Calculated properties

rosiaite-type MnSb2O6 | r2SCAN+U | shear modulus of elasticity: 60 GPa | E: 156 GPa
Nd2Pt2O7 in Fd-3m | r²SCAN (remark: 4f levels left out) | computed E_g: 1.4 eV
Ca2NiAlO5 in Ima2, (001) surface | r²SCAN | specific surface energy: 1.6 J/m2
Mn2Fe3Al3 in Immm, No. 71 | r²SCAN | largest atomic magnetic moment: 3.37 Bohr magnetons | spontaneous magnetization: 0.00 T | magnitude of the spin polarization at the Fermi level: 0.00 %
Fe7Ti5O18 in P1, No. 1 | r2SCAN+U | largest atomic magnetic moment: 3.94 Bohr magnetons | spontaneous magnetization: 0.74 T | energy of the lowest non-ferromagnetic order relative to the ferromagnetic state: -43 meV per magnetic atom
Fe7Co in Im-3m, No. 229, (110)-oriented surface | r²SCAN | specific surface energy: 2.6 J/m2
Zr2Fe3Ga in P63/mmc, No. 194 | PBEsol+DMFT at 600 K with a fixed double counting, paramagnetic | band gap of the paramagnetic state from DMFT: 0.0 eV | DFT+DMFT mass enhancement factor: 2.80 | electronic specific heat coefficient γ per formula unit from dynamical mean-field theory: 118.4 mJ/(mol K²) | maximum DMFT instantaneous local moment √⟨m_z²⟩: 2.09 Bohr magnetons | largest long-lived local moment of the paramagnet along a single axis from dynamical mean-field theory: 1.10 Bohr magnetons
Ba3CrO6 in C2/m | HSE06 | computed E_g: 1.6 eV
FeCo3B4 in Pm, No. 6 | PBEsol+DMFT at 600 K with a fixed double counting, paramagnetic | band gap of the paramagnetic state from DMFT: 0.0 eV | DFT+DMFT mass enhancement factor: 1.74 | electronic specific heat coefficient γ per formula unit from dynamical mean-field theory: 30.3 mJ/(mol K²) | maximum DMFT instantaneous local moment √⟨m_z²⟩: 1.81 Bohr magnetons | largest long-lived local moment of the paramagnet along a single axis from dynamical mean-field theory: 0.66 Bohr magnetons
BaNi4O8 in R-3m, No. 166 | HSE06 | computed E_g: 1.6 eV
Cs3Au3As2 in R-3m, (0001) surface | r²SCAN (remark: may be polar) | specific surface energy: 0.3 J/m2
stishovite (SiO2) in P42/mnm, No. 136 | r²SCAN | volume: 8 Å^3/atom; vs experimental value: volume 7.76 Å³/atom (diffraction)
Ca2NI in R-3m, No. 166 | AFQMC on cohesion (against r2SCAN+rVV10) | AFQMC correction to the cohesive energy: -0.28 eV/atom
C15 SrPt2, compare: elements | LDA | volume in the local-density approximation: 18.93 Å^3/atom | energy of formation ΔE_f (DFT-LDA): -0.894 eV/atom
Cu2NiO3 in Pmmn | r²SCAN | largest atomic magnetic moment: 1.57 Bohr magnetons | spontaneous magnetization: 0.00 T | energy of the lowest non-ferromagnetic order relative to the ferromagnetic state: -105 meV per magnetic atom
BaCd2Cl6 in P-31m, No. 162 | r2SCAN+rVV10 | compression modulus: 32 GPa
Ti3VMo in P21/m, No. 11 | r²SCAN | volume: 16 Å^3/atom
ZnMoN2 in P63mc, No. 186 | r²SCAN | shear modulus of elasticity: 125 GPa | E: 323 GPa
SrV3O7 in Pmmn, No. 59 | HSE06 | formation energy per atom: -2.8 eV/atom
AgCuCdSiS4 in I-4 | r²SCAN | net magnetic moment μ: 0.0 Bohr magnetons per atom
CrGeSbO6 in P42nm, No. 102 | r2SCAN+U | compression modulus: 233 GPa
TbTh2Si2 in P4/mbm | r²SCAN | formation energy per atom: -0.7 eV/atom
ZrIn3 in I4/mmm | r²SCAN | computed E_g: 0.0 eV
Zr3S in Cmcm, No. 63 | r²SCAN | theoretical density: 6.49 g/cm3 | E_hull (compound itself excluded from the hull): 28 meV atom⁻¹ | cohesive energy: 5.92 eV/atom | D(E_F): 0.50 per eV per atom
AcBi3S6 in P21/m, No. 11 | HSE06 | computed E_g: 2.0 eV
AgMnAs2O7 in C2, No. 5 | r2SCAN+U (remark: the magnetic order is undecided) | largest atomic magnetic moment: 3.48 Bohr magnetons | spontaneous magnetization: 0.00 T | energy of the lowest non-ferromagnetic order relative to the ferromagnetic state: -1 meV per magnetic atom
KNOF2 in Pnma, No. 62 | diffusion Monte Carlo on cohesion (with LDA's fixed nodes) | E_coh (DMC): 3.34 eV/atom
Ba3ZrNb2O9 in P63/mmc, No. 194 | r²SCAN | theoretical density: 6.32 g/cm3 | E_hull (compound itself excluded from the hull): 37 meV atom⁻¹ | cohesive energy: 6.59 eV/atom
Ru3Si in P4/mmm, (101) surface | r²SCAN | electron work function: 4.8 eV
POBr3 in Pnma | G0W0@r2SCAN (with r2SCAN's spin-orbit coupling added) | minimum vertical band gap from one-shot GW with spin-orbit coupling: 6.30 eV | computed ΔE_g (direct minus fundamental, SOC-corrected G0W0): 0.07 eV
Cs3Mg2Cl7 in I4/mmm, No. 139 | r²SCAN | formation energy per atom: -2.3 eV/atom
K2Sr3Br8 in C2/m | GW (G0W0@r2SCAN) | computed E_g: 7.5 eV